First-principles data

Co2HfSi2 (space group I4/mmm, tetragonal)
functional: LDA
DOS within ~0.4 eV of EF: 0.528 states/eV per atom

RuIrGeSi (space group P4mm, tetragonal)
functional: r2SCAN
lattice parameter a: 2.897 Å
c lattice constant: 6.425 Å
D_calc: 12.13 g cm⁻³
mean nearest-neighbour (NN) spacing: 2.540 Å

InGa3As4 (space group P-4m2, tetragonal)
functional: PBEsol
C44: 46.91 GPa
Poisson's ratio (Hill): 0.260
calculated Vickers hardness (empirical relation): 5.558 GPa
vL (polycrystal): 4.585 km s⁻¹
polycrystalline transverse sound velocity: 2.612 km s⁻¹
Debye temperature from elastic constants: 299.7 K

ScInN2 (space group P4/mmm, tetragonal), +1.8% shear strain between [001] and [110]
functional: PET-OMAD-S (machine-learned potential)
strain energy Es: 1.485 meV per atom
stress in shear: 2.179 GPa

HfC2 (space group P6/mmm, hexagonal), on the lattice of HfB2
functional: PBEsol
DOS within ~0.2 eV of EF: 0.291 states/eV per atom
mean carrier speed at the Fermi energy: 8.243 10⁵ m/s

OsSe2 (space group Pa-3)
functional: PET-OMAD-S (machine-learned potential)
vL (polycrystal): 5.126 km s⁻¹
polycrystalline transverse sound velocity: 2.982 km s⁻¹
Debye temperature from elastic constants: 380.0 K

zinc-blende AlP (space group F-43m), +2% biaxial strain in the (001) plane, other dimensions held
functional: RPBE
strain energy Es: 8.990 meV per atom
average in-plane stress (σxx + σyy)/2 (tensile > 0): 3.305 GPa

antimony thiophosphate (space group I-4, tetragonal)
functional: PBEsol
remark: without LO-TO splitting
highest phonon wavenumber at q = 0 (without LO–TO splitting): 520 1/cm

CaZn2Sb2 (space group P-3m1)
functional: TPSS
DOS within ~0.2 eV of EF: 0.032 states/eV per atom

RbO3Cl (space group R3m, rhombohedral)
functional: PBEsol
remark: without LO-TO splitting
highest phonon wavenumber at q = 0 (without LO–TO splitting): 899 1/cm

L12 LiAl3
functional: PBEsol
D_calc: 2.284 g cm⁻³
mean nearest-neighbour (NN) spacing: 2.827 Å
lattice parameter a: 3.998 Å
mean distance d_avg of the 12 nearest atoms from the Li site: 2.827 Å
experiment: a = 4.01 Å (δ' (L1_2), precipitate in Al-Li alloys)

body-centered tetragonal indium
functional: PBEsol
DOS within ~0.2 eV of EF: 0.442 states/eV per atom
mean carrier speed at the Fermi energy: 15.17 10⁵ m/s
direction-averaged Drude plasma frequency: 10.76 eV
Drude plasma frequency for light polarized in the basal plane: 10.94 eV
Drude plasma frequency for light polarized along c: 10.39 eV
orientation-averaged ρλ product: 6.924 10⁻¹⁶ Ω m²
experiment: plasma energy = 10.9 eV (unrestricted Drude plus two-Lorentz fit)

willemite-II silicon nitride
functional: PBEsol
relative energy E_rel (reference: P63/m structure): 83.98 meV per atom

gold(I) sulfide (space group Pn-3m, cubic), +1% biaxial strain in the (001) plane
functional: PBEsol
remark: without LO-TO splitting
highest phonon wavenumber at q = 0 (without LO–TO splitting): 410 1/cm

AgNiSn2 (space group P-3m1)
functional: PBEsol
frequency of the lowest Γ-point optical mode (negative values denote imaginary frequencies): 105.0 1/cm
phonon-limited basal-plane resistivity at 300 K: 7.186 μΩ cm
c-axis resistivity due to electron-phonon scattering at 300 K: 17.50 μΩ cm
total EPC strength λ: 0.319
electron mean free path λ (300 K): 12.85 nm

antiperovskite Ti3InN
functional: r2SCAN
atomic volume: 14.7 Å³ per atom